Computed values

formula; space group; case; theory; remark; result; measured
CaB2S4; I4/m; -; PET-MAD-S 1.6 (machine-learned potential); -; atomic volume 19 Å³/atom; -
PdTa2Sb3; P-4m2; -; BLYP; -; "average DOS within approximately ±0.2 eV of the Fermi level 0.712 states/eV per atom; G_VRH 44.18 GPa; E_VRH 116.8 GPa; elastic constant C11 145.1 GPa; elastic constant C12 90.05 GPa; elastic constant C13 82.89 GPa"; -
La2NiCdO6; R3; R3 order with 43% unlike pairs; DFT (r2SCAN); -; formation energy from the elements -2.4 eV per atom; -
perovskite yttrium scandate; -; -3% uniaxial strain along [001]; DFT (r2SCAN); -; "median ħω of optical transitions 8.972 eV; strain-induced change in total energy 8.006 meV per atom; tension-positive uniaxial stress -6.553 GPa"; -
PdMg2O3; Immm; +4.5% shear strain between [100] and [010]; vdW-DF; -; "average DOS within approximately ±0.2 eV of the Fermi level 0.691 states/eV per atom; strain-induced change in total energy 5.404 meV per atom; τ_shear 3.561 GPa"; -
HfCr3CN3; P4/mmm; -; PET-OMat-S (machine-learned potential); -; "G_VRH 118.4 GPa; E_VRH 300.7 GPa; elastic constant C11 469.5 GPa; elastic constant C12 110.0 GPa; elastic constant C13 99.32 GPa; elastic constant C33 407.2 GPa"; -
sodium tetraselenophosphate (Na3PSe4); Pmn21; -; DFT (r2SCAN); -; formation energy from the elements -0.8 eV per atom; -
chalcopyrite cadmium tin arsenide; -; +3% biaxial strain in the (001) plane, other dimensions held; DFT (PBEsol); -; "strain-induced change in total energy 16.91 meV per atom; avg. in-plane stress (+ = tension) 3.131 GPa"; -
Nb3Te2; I4/mmm; +0.75% uniaxial strain along [110]; r²SCAN+D3(BJ); -; "lattice parameter along the a axis 3.500 Å; c 18.19 Å; D_calc 7.959 g/cm³; nearest-neighbor distance averaged over all atoms 2.872 Å; shortest Nb nearest-neighbour distance 2.868 Å; largest Nb–ligand distance in the first coordination shell 3.017 Å"; -
Hf2PbSrO6; Imm2; +0.75% biaxial strain in the (100) plane; MACE-MPA-0 (machine-learned potential); -; atomic volume 14 Å³/atom; -
In4LiY5; P4/mmm; -; BLYP; -; average DOS within approximately ±0.2 eV of the Fermi level 0.738 states/eV per atom; -
CsInBiH; P3m1; +2% biaxial strain in the (0001) plane; MS-PBEl; -; atomic volume 36 Å³/atom; -
Ti5TaRu6; Cmmm; -3% biaxial strain in the (100) plane; vdW-DF2; -; average DOS within approximately ±0.4 eV of the Fermi level 0.556 states/eV per atom; -
Mn2Co3Si; P-3m1; -; DFT (r2SCAN); -; "average DOS within approximately ±0.2 eV of the Fermi level 0.297 states/eV per atom; spin polarisation in the vicinity of the Fermi level 97.79 %; maximum atom-resolved spin moment 3.137 μB"; -
AgAlO2; P63/mmc; -1.2% biaxial strain in the (11-20) plane; hybrid DFT (HSE06); -; "onset of the high-absorption region (α ≥ 10/μm) 4.135 eV; optical reflectivity at a wavelength of 589 nm 13.25 %; index of refraction n for 589 nm light 2.145; extinction coefficient k at 589 nm 0.000; index of refraction n for 193 nm light 1.755; extinction coefficient k at 193 nm 1.383"; -
MgGe2; P42/mnm; -; rev-vdW-DF2; -; atomic volume 25 Å³/atom; -
molybdenum disulfide (MoS2); P-6m2; +3% biaxial strain in the (0001) plane; HSE06+D3; -; atomic volume 19 Å³/atom; unstrained MoS2 (R3m): volume = 17.73 Å³/atom (diffraction)
ScAuLiAl; F-43m; -; DFT (r2SCAN); -; effective mass of electrons 0.77 m_0; -
Ag2Te2S; C2/m; -3% uniaxial strain along [010]; DFT (r2SCAN); -; atomic volume 27 Å³/atom; -
MnRhNiZn; Pmmm; -; SevenNet-0 (machine-learned potential); -; atomic volume 13 Å³/atom; -
Ga2PdPtTi2; P-6m2; -; DFT (PBEsol); -; bulk modulus K 170 GPa; -
tungsten ditelluride (WTe2); P63mc; -; hybrid DFT (HSE06); doubtful: it includes the strain energy of another functional's geometry; formation energy from the elements 0.1 eV per atom; WTe2 (Pmn21): formation enthalpy = -38 kJ/mol (single crystal, 298.15 K, fluorine combustion calorimetry)
PtBaTeS6; P-31c; -; DFT (r2SCAN); -; formation energy from the elements -0.6 eV per atom; -
WTiS2Se2; P-3m1; -; GFN1-xTB (tight binding); doubtful: it relaxed to a cell whose proportions differ from the given one's by over 8%; atomic volume 18 Å³/atom; -
AuAl; P21/m; +0.5% uniaxial strain along [001]; hybrid DFT (HSE06); -; average DOS within approximately ±0.2 eV of the Fermi level 0.199 states/eV per atom; -
MoZr2Mg; P4/mmm; +0.75% uniaxial strain along [001]; r²SCAN+rVV10; -; "average DOS within approximately ±0.2 eV of the Fermi level 0.895 states/eV per atom; average electron speed at the Fermi level 3.360 10⁵ m/s; strain-induced change in total energy 0.180 meV per atom; tension-positive uniaxial stress 0.413 GPa"; -
Al4NiRhRu2; P4mm; -; MACE-MPA-0 (machine-learned potential); -; "elastic constant C44 109.6 GPa; VRH Poisson's ratio 0.255; longitudinal sound speed in the polycrystalline material 6.694 km s⁻¹; transverse sound velocity vt of the polycrystalline aggregate 3.839 km s⁻¹; elastic Debye temperature θD 536.9 K"; -
Al; Pa-3; -; DFT (PBEsol); -; "D_calc 2.655 g/cm³; nearest-neighbor distance averaged over all atoms 2.688 Å; lattice parameter along the a axis 5.130 Å; average distance from the Al site to its 7 nearest neighbors 2.748 Å"; Al (phase not stated): density = 2.7 g/cm³ (4.2 K, 99.7% purity)
PbZnTe2; C2/m; -; TASK; -; calculated direct gap Eg,dir 1.284 eV; -
Ni4Ru2WVSi10; C2; -; MACE-MPA-0 (machine-learned potential); -; formation energy from the elements -0.3 eV per atom; -
Ge4Sn4S2Te5Se; P2/m; -; SOGGA; -; atomic volume 25 Å³/atom; -
PbSn3Au2; P-4m2; -; hybrid DFT (HSE06); doubtful: it includes the strain energy of another functional's geometry; E − E(Pn-3m ordering) -4.494 meV per atom; -